Simulation summary

DFT (PBEsol) run on fcc Ir (Fm-3m) finished: volume per atom = 14.1 Å³ per atom; vs observed: volume 14.15 Å³/atom (diffraction)
DFT (PBEsol) run on MnS (manganese sulfide) (P6₃/mmc) finished: ρ = 5.388 g/cm^3, average nearest-neighbor distance = 2.377 Å, lattice parameter a = 3.302 Å, c = 5.678 Å, average S-site bond length (6 nearest neighbors) = 2.377 Å; vs observed: MnS (α, cubic, Fm-3m): density 4 g/cm³ (298 K)
PET-OMat-S (machine-learned potential) run on ZnCd₇S₈ (P3m1), biaxial ε_∥ = +0.8%, (11-20) plane finished: total energy per atom referenced to zero strain = 0.795 meV per atom, mean in-plane stress (negative in compression) = 0.644 GPa
PBE0@PBE run on HgNa₂I₄ (I-4), constrained to the Ag₂HgI₄ lattice finished: computed band gap E_g = 3.87 eV
PET-OMAD-S (machine-learned potential) run on Nb₂CSi (R-3m) (remark: without LO-TO splitting) finished: highest Γ-point phonon frequency = 644 cm^-1
DFT-LDA run on AgO (silver(II) oxide) (P4₂/mmc), biaxial ε_∥ = +1.5%, (001) plane finished: density of electronic states g(E) within roughly 0.2 eV on either side of the Fermi level = 0.427 states/eV per atom, mean magnitude of the group velocity on the Fermi surface = 3.722 10⁵ m/s, total energy per atom referenced to zero strain = 1.911 meV per atom, mean in-plane stress (negative in compression) = 1.680 GPa
DFT (r2SCAN) run on Sb₂Te₃ (antimony telluride), 2D form, biaxial in-plane strain ε = -0.5% finished: CBM depth below vacuum = 3.93 eV
SCAN run on Ni₂Pt₂GeSi₃ (Pm) (remark: doubtful: it includes the strain energy of another functional's geometry) finished: E_f = -0.60 eV per atom
DFT-LDA run on SnZrSe₄ (P2/m), biaxial ε_∥ = -1.5%, (100) plane finished: total energy per atom referenced to zero strain = 3.521 meV per atom, mean in-plane stress (negative in compression) = -1.646 GPa
PBE+D3 run on Al₃GaSb₂As₂ (R3m) finished: computed band gap E_g = 0.00 eV
DFT (PBE) run on SnCuBi₂ (C2/m), at 0.5 gigapascals finished: volume per atom = 26.5 Å³ per atom
DFT (PBE) run on TaNbMo2P4 (Amm2), -1.5% biaxial strain in the (001) plane finished: volume per atom = 15.0 Å³ per atom
DFT (PBE) run on HfAl₆SrO₁₂ (C2) finished: conduction-band effective mass = 0.62 m₀
DFT (r2SCAN) run on CsCl-type PdMg finished: density of electronic states g(E) within roughly 0.2 eV on either side of the Fermi level = 0.413 states/eV per atom, Drude ħω_p (rms average over x, y and z) = 7.719 eV, ρ × λ (directional average) = 8.161 10⁻¹⁶ Ω m²
SCAN run on AlNbTiC (P-3m1), uniaxial strain ε = +2.4% along [0001] finished: density of electronic states g(E) within roughly 0.2 eV on either side of the Fermi level = 0.284 states/eV per atom
DFT (PBE) run on Ba2N (R-3m) finished: E_f = -0.44 eV per atom